First-principles data

We ran PBEsol on KBiSe2 (R3m) (at 6 GPa) and found that its computed Eg (direct) is 1.371 eV. In the lab, KBiSe2 (alloy, Fm-3m) at ambient pressure shows a band gap of 0.84 eV (diffuse reflectance).

When the cesium nitride CsN3 (R-3m) is calculated with GW (G0W0@HSE06), the computed Eg (direct) is 7.020 eV.

When AlBP2 (R3m) is calculated with HSE06, the computed Eg (direct) is 2.408 eV.

When Lu2OSeF2 (R-3m) (ε_biax = +2% in the (11-20) plane) is calculated with LMBJ, the computed Eg (direct) is 4.343 eV.

We ran MS-B86bl on SiGe (P3m1) and found that its computed Eg (direct) is 1.076 eV.

When the zinc tin fluoride ZnSnF6 (R-3) is calculated with N12-SX, the computed Eg (direct) is 6.041 eV.

When K2PbSb2 (Ibam) is calculated with r²SCAN, the computed Eg (direct) is 0.299 eV.

We ran evGW0@r2SCAN on MgZnSe2 (Pmma) and found that its computed Eg (direct) is 3.173 eV.

We ran HSE06 on the aluminum antimonide AlSb (F-43m) and found that its computed Eg (direct) is 2.268 eV. In experiments on AlSb (F-43m), the smallest direct gap is 2.22 eV (zincblende).

We ran r²SCAN on Cd3PClI2 (Pm) and found that its computed Eg (direct) is 1.675 eV.

When chalcopyrite MgSiN2 (I-42d) (at 10 GPa) is calculated with LDA, the computed Eg (direct) is 3.580 eV. Experimentally, MgSiN2 (Pna21) has a smallest direct gap of 6.35 eV (film, optical transmittance).

We ran B1WC on Rb4HCl2Br (P2/m) (uniaxial ε_[100] = +1%, ε⊥ = 0) and found that its computed Eg (direct) is 4.814 eV.

We ran N12-SX on AlS (R-3m) (on the lattice of GaS) and found that its computed Eg (direct) is 3.262 eV.

We ran evGW0@r2SCAN on double perovskite Ba2ScTaO6 (Fm-3m) and found that its computed Eg (direct) is 5.181 eV. In experiments on Ba2ScTaO6 (Fm-3m), the band gap is 4.66 eV (powder, diffuse reflectance).

We ran HSE06 on α-Ga2O3 (R-3c) (-1.2% biaxial strain in the (10-10) plane) and found that its computed Eg (direct) is 5.004 eV. Measurements on unstrained Ga2O3 (α (corundum), R-3c) find a smallest direct gap of 5.3 eV.

We ran PBEsol on the magnesium zinc oxide Mg6ZnO7 (R-3m) and found that its computed Eg (direct) is 3.470 eV.

When AlPOTeSe2 (P1) is calculated with DD-RSH-CAM, the computed Eg (direct) is 2.743 eV.

We ran HSE06 on layered perovskite Rb2MgF4 (uniaxial ε_[100] = +3%, ε⊥ = 0) and found that its computed Eg (direct) is 8.420 eV, its elastic strain energy is 3.395 meV atom⁻¹ and its σ (uniaxial, tension positive) is 2.082 GPa.

When BaLuO6I (P312) is calculated with B3LYP, the computed Eg (direct) is 4.389 eV.

When the zinc copper chloride ZnCu2Cl4 (I-42m) (pressurized to 16 GPa) is calculated with BEEF-vdW, the computed Eg (direct) is 1.802 eV.

When chalcopyrite MgSiP2 (uniaxial ε_[100] = +3%, ε⊥ = 0) is calculated with HSE06, the computed Eg (direct) is 2.012 eV. As measured, unstrained MgSiP2 (chalcopyrite, I-42d) has a band gap of 2.03 eV (298 K, pseudodirect, E perpendicular to c, photoconductivity).

When NaBaAgSnS4 (I-4) (at 2 GPa) is calculated with PBEsol+SOC, the computed Eg (direct) is 1.651 eV.

When hexagonal La2O3 (uniaxial strain ε = -1.5% along [1-100]) is calculated with WC, the computed Eg (direct) is 3.896 eV. In the lab, La2O3 (C-form, Ia-3) shows an optical gap of 5.6 eV (film, onset of strong absorption, UV absorption edge).

We ran r2SCANh on SrZrO3 (R3c) and found that its computed Eg (direct) is 5.220 eV.

We ran HSE06 on In2AlN3 (P3m1) (at 10 GPa) and found that its computed Eg (direct) is 1.593 eV.

When LiCd2GaTe4 (I-42m) (at 6 GPa) is calculated with HSE06, the computed Eg (direct) is 2.541 eV.

We ran DSH+SOC on Bi2S2BrI (Pmm2) (fixed Lu2S2BrI cell) and found that its computed Eg (direct) is 1.643 eV.

When the magnesium zinc sulfide MgZn3S4 (Pm) is calculated with PBEsol+D3(BJ), the computed Eg (direct) is 2.608 eV. Measurements on Zn0.75Mg0.25S (alloy, P63mc) find a band gap of 3.95 eV (film, 300 K, optical transmission).

When Li2LaAlO4 (I-42m) is calculated with PBE0, the computed Eg (direct) is 7.463 eV.

We ran v2-sregTM on Ga2TeS (P63mc) (ε_biax = +2.4% in the (0001) plane) and found that its computed Eg (direct) is 1.016 eV.

We ran mTASK on the hafnium zirconium oxide HfZrO4 (Cmmm) (pressurized to 12 GPa) and found that its computed Eg (direct) is 5.473 eV.

We ran r²SCAN on Heusler TiRu2Sn (Fm-3m) and found that its computed Eg (direct) is 0.231 eV.